Computed values

CdMn2ZnTe4 (Cm) / DFT-PBE / magnetic moment 1.25 μB per atom
Mg1 O6 Si2 Sn1 (C2/c) / SevenNet-0 (machine-learned potential) / formation energy -2.47 eV per atom
Dy11 In9 Ni4 (Cmmm) / DFT-PBE / lattice constant a 14.45 Å / lattice constant b 21.69 Å / lattice constant c 3.635 Å
Co2 Fe4 Mn1 (Fmm2), +1.6% biaxial strain parallel to (001) / MACE-MPA-0 (machine-learned potential) / volume 11.8 Å³ per atom
Ga2 In1 P3 (P6₃mc) / DFT (r2SCAN) / density 4.359 g/cm³ / mean distance to the nearest neighbour 2.392 Å / lattice constant a 3.946 Å / lattice constant c 19.61 Å / mean distance from the P site to its 4 nearest neighbours 2.430 Å
S1 Se1 Sn2 (R3̄m), ordering with R3̄m symmetry, 25% of pairs unlike / DFT-PBEsol / energy relative to the R-3m order with 12% unlike pairs -0.016 meV/atom
Ge1 Sb2 Te4 (I4̄m2) / mBJ / calculated band gap 0.00 eV
O3 Te1 (R3̄c), [0001], [112̄0] shear strain component = +3.38% / DFT-PBEsol (remark: without LO-TO splitting) / highest zone-center phonon 789 cm⁻¹
wurtzite CdSe (P6₃mc) / r2SCAN+D3(BJ) / shear modulus (Hill average) 14.36 GPa / Young's modulus (Hill average) 39.54 GPa / elastic constant C11 73.79 GPa / elastic constant C12 46.74 GPa / elastic constant C13 39.61 GPa; vs lab value: shear modulus 15.3 GPa, Young's modulus 50 GPa, C11 74.1 GPa, C12 46.09 GPa (wurtzite, single crystal, 298 K, adiabatic), C13 39.3 GPa (at room temperature, on a single crystal)
Pt1 S2, atomically thin sheet / DFT (r2SCAN) / electron affinity 4.63 eV
Al2 Nb3 Ta3 (Pmm2) / DFT (r2SCAN) / formation energy -0.19 eV per atom
Co1 Cu1 (R3̄m) / EAM (force field) / volume 11.4 Å³ per atom